formula, space group, method, volume [Å³ per atom], expt.
PdCl2, P21/c, r²SCAN+rVV10, 22.0, PdCl2 (Pnnm): volume 23.33 Å³/atom (diffraction)